Computed values

Al3N2P [Cmc2_1] was studied in PET-OMat-S (machine-learned potential), where its shear modulus (Hill average) equals 92.58 GPa, its Young's modulus (Hill average) equals 228.1 GPa, its highest zone-centre vibration of the computed cell equals 658.5 cm⁻¹, its energy of mixing from AlN and AlP in the P63mc structure equals 137.2 meV/atom, its Poisson's ratio (Hill average) equals 0.232 and its Vickers hardness (empirical estimate) equals 13.98 GPa.
Within PET-OMAD-S (machine-learned potential), AgSr [P4/mmm] is found to have a shear modulus (Hill average) of 16.77 GPa, a Young's modulus (Hill average) of 42.60 GPa, a highest zone-centre vibration of the computed cell of 127.0 cm⁻¹, a Poisson's ratio (Hill average) of 0.270, a longitudinal speed of sound in a polycrystal of 3.050 km/s and a transverse speed of sound in a polycrystal of 1.712 km/s.
Within DFT-PBEsol, pyrite iron diselenide is found to have a shear modulus (Hill average) of 112.9 GPa, a Young's modulus (Hill average) of 269.3 GPa, an elastic constant C11 of 344.4 GPa, an elastic constant C12 of 46.99 GPa, an elastic constant C44 of 93.76 GPa and a Poisson's ratio (Hill average) of 0.193.
Within DFT-PBE, NaH (sodium hydride) [Fm-3m] is found to have a shear modulus (Hill average) of 19.37 GPa, a Young's modulus (Hill average) of 45.53 GPa, an elastic constant C11 of 44.14 GPa, an elastic constant C12 of 12.96 GPa and an elastic constant C44 of 22.40 GPa.
RbKCl2 [P4/mmm] was studied in PET-OMAD-S (machine-learned potential), where its shear modulus (Hill average) equals 8.91 GPa, its Young's modulus (Hill average) equals 22.67 GPa, its highest zone-centre vibration of the computed cell equals 140.3 cm⁻¹, its energy of mixing from KCl and RbCl in the Fm-3m structure equals 8.454 meV/atom, its Poisson's ratio (Hill average) equals 0.272 and its longitudinal speed of sound in a polycrystal equals 3.396 km/s. When K0.5Rb0.5Cl (alloy, rock salt, Fm-3m) is measured, the shear modulus is 8.34 GPa (300 K, Hill average from single-crystal constants, resonance), the Poisson's ratio is 0.288 (300 K, Hill average from single-crystal constants, resonance) and the longitudinal speed of sound is 3.393 km/s (300 K, Hill average from single-crystal constants, resonance).
Within MACE-MPA-0 (machine-learned potential), As2GaIn2Sb [I-4m2] is found to have a shear modulus (Hill average) of 21.00 GPa, a Young's modulus (Hill average) of 55.08 GPa, an elastic constant C11 of 79.85 GPa, an elastic constant C12 of 23.41 GPa, an elastic constant C13 of 41.15 GPa and an elastic constant C33 of 66.83 GPa.
chalcopyrite AgInS2 [I-42d] was studied in DFT-PBEsol, where its shear modulus (Hill average) equals 16.27 GPa, its Young's modulus (Hill average) equals 44.93 GPa, its elastic constant C11 equals 75.47 GPa, its elastic constant C12 equals 57.15 GPa and its elastic constant C13 equals 56.77 GPa.
ordered PbSe0.5S0.5 [P4/mmm] was studied in DFT-PBEsol, where its shear modulus (Hill average) equals 30.64 GPa, its Young's modulus (Hill average) equals 77.84 GPa, its highest zone-centre vibration of the computed cell equals 104.5 cm⁻¹, its energy of mixing from PbSe and PbS in the Fm-3m structure equals 13.16 meV/atom, its Poisson's ratio (Hill average) equals 0.270 and its longitudinal speed of sound in a polycrystal equals 3.481 km/s.
rutile GeO2 [P42/mnm] was studied in PET-OMAD-S (machine-learned potential), where its shear modulus (Hill average) equals 128.8 GPa, its Young's modulus (Hill average) equals 325.2 GPa, its elastic constant C11 equals 282.7 GPa, its elastic constant C12 equals 179.7 GPa, its elastic constant C13 equals 164.6 GPa and its elastic constant C33 equals 528.9 GPa. In the lab, it shows a shear modulus of 150.8 GPa (rutile structure, 298 K, isotropic average), a Young's modulus of 378 GPa (tetragonal, isotropic average), a C11 of 337.2 GPa (rutile structure, 298 K), a C12 of 188.2 GPa (single crystal, ultrasonics), a C13 of 187.4 GPa (single crystal, ultrasonics) and a C33 of 599.4 GPa (single crystal, ultrasonics).
Within PET-OMAD-S (machine-learned potential), InTe (indium monotelluride) [Fm-3m] is found to have a shear modulus (Hill average) of 17.02 GPa, a Young's modulus (Hill average) of 45.39 GPa, an elastic constant C11 of 77.66 GPa, an elastic constant C12 of 29.17 GPa, an elastic constant C44 of 13.39 GPa and a Poisson's ratio (Hill average) of 0.333.
AuCu3Sc4 [Im-3m] was studied in PET-MAD-S 1.6 (machine-learned potential), where its shear modulus (Hill average) equals 40.95 GPa, its Young's modulus (Hill average) equals 106.0 GPa, its highest zone-centre vibration of the computed cell equals 242.7 cm⁻¹, its Poisson's ratio (Hill average) equals 0.295, its longitudinal speed of sound in a polycrystal equals 4.609 km/s and its transverse speed of sound in a polycrystal equals 2.486 km/s.
CaB6 (calcium hexaboride) [Pm-3m] was studied in PET-OMAD-S (machine-learned potential), where its shear modulus (Hill average) equals 73.54 GPa, its Young's modulus (Hill average) equals 188.1 GPa, its elastic constant C11 equals 403.9 GPa, its elastic constant C12 equals 10.95 GPa, its elastic constant C44 equals 32.60 GPa and its Poisson's ratio (Hill average) equals 0.279. Experiment gives it a Young's modulus of 452 GPa (CaB6 type).
InN [F-43m] was studied in DFT-PBEsol, where its shear modulus (Hill average) equals 52.69 GPa, its Young's modulus (Hill average) equals 139.9 GPa, its elastic constant C11 equals 172.4 GPa, its elastic constant C12 equals 116.4 GPa, its elastic constant C44 equals 80.33 GPa and its highest zone-centre vibration of the computed cell equals 560.5 cm⁻¹.
Within PET-OMAD-S (machine-learned potential), Sr3Ca [Pm-3m] is found to have a shear modulus (Hill average) of 6.99 GPa, a Young's modulus (Hill average) of 17.77 GPa, a highest zone-centre vibration of the computed cell of 124.3 cm⁻¹, an energy of mixing from Ca and Sr in the Fm-3m structure of 8.792 meV/atom and a Poisson's ratio (Hill average) of 0.271.
Within DFT-PBEsol, CuAu-ordered In0.5Ga0.5Sb [P-4m2] is found to have a shear modulus (Hill average) of 24.10 GPa, a Young's modulus (Hill average) of 61.67 GPa, an elastic constant C11 of 81.63 GPa, an elastic constant C12 of 22.26 GPa, an elastic constant C13 of 35.51 GPa and an elastic constant C33 of 69.70 GPa.
BeTe [F-43m] (at 2 GPa) was studied in DFT (LDA), where its shear modulus (Hill average) equals 45.15 GPa, its Young's modulus (Hill average) equals 112.1 GPa, its elastic constant C11 equals 115.9 GPa, its elastic constant C12 equals 50.69 GPa and its elastic constant C44 equals 56.15 GPa. In the lab, BeTe (F-43m) shows a C11 of 89 GPa (film, Raman frequencies of folded acoustic phonons).
Within PET-OMat-S (machine-learned potential), MoCoNiCu [I-4m2] is found to have a shear modulus (Hill average) of 71.85 GPa, a Young's modulus (Hill average) of 193.8 GPa, an elastic constant C11 of 261.7 GPa, an elastic constant C12 of 201.4 GPa, an elastic constant C13 of 174.6 GPa and an elastic constant C33 of 294.7 GPa.
Within PET-OMAD-S (machine-learned potential), PtSiTi [F-43m] is found to have a shear modulus (Hill average) of 68.44 GPa, a Young's modulus (Hill average) of 182.1 GPa, an elastic constant C11 of 243.3 GPa, an elastic constant C12 of 147.4 GPa, an elastic constant C44 of 86.89 GPa and a Poisson's ratio (Hill average) of 0.331.
Within MACE-MPA-0 (machine-learned potential), AlNiRuTi [P4mm] is found to have a shear modulus (Hill average) of 83.50 GPa, a Young's modulus (Hill average) of 217.4 GPa, an elastic constant C11 of 293.1 GPa, an elastic constant C12 of 135.5 GPa, an elastic constant C13 of 125.2 GPa and an elastic constant C33 of 288.2 GPa.
Within DFT-PBEsol, SnSi3 [P-4m2] is found to have a shear modulus (Hill average) of 45.76 GPa, a Young's modulus (Hill average) of 114.3 GPa, an elastic constant C11 of 142.9 GPa, an elastic constant C12 of 31.16 GPa, an elastic constant C13 of 53.08 GPa and an elastic constant C33 of 122.0 GPa.
C2HfNb [P4/mmm] (superlattice, 1/1 stacking) was studied in DFT-r2SCAN, where its shear modulus (Hill average) equals 212.2 GPa, its Young's modulus (Hill average) equals 507.5 GPa, its Drude plasma energy (mean over directions) equals 6.203 eV, its Drude plasma energy (in the basal plane) equals 5.951 eV, its Drude plasma energy (along c) equals 6.679 eV and its resistivity times mean free path, ρλ (mean over directions) equals 10.15 10⁻¹⁶ Ω m².
Within DFT-PBEsol, ordered LiZnAs0.5P0.5 [P-4m2] is found to have a shear modulus (Hill average) of 49.13 GPa, a Young's modulus (Hill average) of 117.7 GPa, a highest zone-centre vibration of the computed cell of 398.6 cm⁻¹, an energy of mixing from LiZnP and LiZnAs in the F-43m structure of 4.764 meV/atom, a Poisson's ratio (Hill average) of 0.198 and a longitudinal speed of sound in a polycrystal of 5.501 km/s.
Within rev-vdW-DF2, CInSc3 [Pm-3m] (with the lattice vectors of Ti3InC) is found to have a shear modulus (Hill average) of 131.5 GPa, a Young's modulus (Hill average) of 327.0 GPa, an elastic constant C11 of 423.5 GPa, an elastic constant C12 of 107.3 GPa, an elastic constant C44 of 116.2 GPa and a Poisson's ratio (Hill average) of 0.244.
Within PET-MAD-S 1.6 (machine-learned potential), Mo2TaTi [Fm-3m] is found to have a shear modulus (Hill average) of 47.33 GPa, a Young's modulus (Hill average) of 130.1 GPa, an elastic constant C11 of 251.9 GPa, an elastic constant C12 of 133.8 GPa, an elastic constant C44 of 40.81 GPa and a Poisson's ratio (Hill average) of 0.375.
cubic cadmium telluride was studied in DFT-PBE, where its shear modulus (Hill average) equals 13.82 GPa, its Young's modulus (Hill average) equals 36.72 GPa, its elastic constant C11 equals 46.97 GPa, its elastic constant C12 equals 30.04 GPa and its elastic constant C44 equals 19.19 GPa. In the lab, it shows a shear modulus of 14.2 GPa, a Young's modulus of 37 GPa (zincblende), a C11 of 53.3 GPa (single crystal, 293 K, ultrasonic), a C12 of 36.8 GPa (cubic, single crystal) and a C44 of 19.94 GPa (zincblende, 298 K).
c-boron nitride was studied in PET-OMAD-S (machine-learned potential), where its shear modulus (Hill average) equals 336.8 GPa, its Young's modulus (Hill average) equals 771.9 GPa, its elastic constant C11 equals 707.2 GPa, its elastic constant C12 equals 191.6 GPa, its elastic constant C44 equals 402.9 GPa and its highest zone-centre vibration of the computed cell equals 1042 cm⁻¹. As measured, it has a shear modulus of 409 GPa (cubic), a Young's modulus of 850 GPa (cubic, polycrystal, bulk, 100 nm indent depth, nanoindentation), a C11 of 820 GPa (cubic (c-BN)), a C12 of 190 GPa and a C44 of 480 GPa (cubic).
alpha-gallium(III) nitride (under biaxial strain of +1.6% in the (11-20) plane) was studied in DFT-PBEsol, where its shear modulus (Hill average) equals 106.0 GPa, its Young's modulus (Hill average) equals 263.8 GPa, its energy relative to the unstrained cell equals 6.091 meV/atom, its Poisson's ratio (Hill average) equals 0.244 and its longitudinal speed of sound in a polycrystal equals 7.235 km/s. When GaN (P63mc) is measured, the Poisson's ratio is 0.23 (biaxial strain, survey of literature data, x-ray lattice strain). When unstrained GaN (P63mc) is measured, the shear modulus is 123 GPa (isotropic average of measured elastic constants) and the Young's modulus is 320 GPa. When unstrained GaN (wurtzite, P63mc) is measured, the longitudinal speed of sound is 8 km/s.
Within DFT-PBEsol, ordered CdS0.5Te0.5 [P-4m2] is found to have a shear modulus (Hill average) of 14.87 GPa, a Young's modulus (Hill average) of 40.58 GPa, an elastic constant C11 of 76.98 GPa, an elastic constant C12 of 30.68 GPa and an elastic constant C13 of 43.54 GPa.
Zn3STe2 [I-4m2] was studied in PET-OMAD-S (machine-learned potential), where its shear modulus (Hill average) equals 26.77 GPa, its Young's modulus (Hill average) equals 69.18 GPa, its elastic constant C11 equals 102.8 GPa, its elastic constant C12 equals 22.11 GPa, its elastic constant C13 equals 42.93 GPa and its elastic constant C33 equals 77.66 GPa.
MoN2Ta [Pmm2] was studied in PET-OMat-S (machine-learned potential), where its shear modulus (Hill average) equals 187.8 GPa, its Young's modulus (Hill average) equals 478.8 GPa, its Poisson's ratio (Hill average) equals 0.275, its longitudinal speed of sound in a polycrystal equals 7.102 km/s, its transverse speed of sound in a polycrystal equals 3.959 km/s and its elastic Debye temperature equals 598.2 K.
B1 sodium bromide (at 6 GPa) was studied in PET-OMAD-S (machine-learned potential), where its shear modulus (Hill average) equals 19.79 GPa, its Young's modulus (Hill average) equals 52.52 GPa, its elastic constant C11 equals 110.1 GPa, its elastic constant C12 equals 20.87 GPa, its elastic constant C44 equals 10.67 GPa and its Poisson's ratio (Hill average) equals 0.327. Experimentally, NaBr (Fm-3m) at ambient pressure has a C12 of 10.29 GPa (300 K). Experimentally, NaBr (cubic, Fm-3m) at ambient pressure has a shear modulus of 11 GPa (polycrystal, 293 K), a Young's modulus of 28 GPa (293 K, polycrystalline average calculated from single-crystal elastic data), a C44 of 9.96 GPa (single crystal, 298 K) and a Poisson's ratio of 0.26 (293 K, polycrystal average from single-crystal data). Experimentally, NaBr (rock-salt, Fm-3m) at ambient pressure has a C11 of 38.7 GPa (single crystal, 293 K).
Hf2ZrNbN4 [I-4m2] was studied in SevenNet-l3i5 (machine-learned potential), where its shear modulus (Hill average) equals 103.4 GPa, its Young's modulus (Hill average) equals 275.4 GPa, its elastic constant C11 equals 483.1 GPa, its elastic constant C12 equals 174.4 GPa, its elastic constant C13 equals 158.6 GPa and its elastic constant C33 equals 499.6 GPa.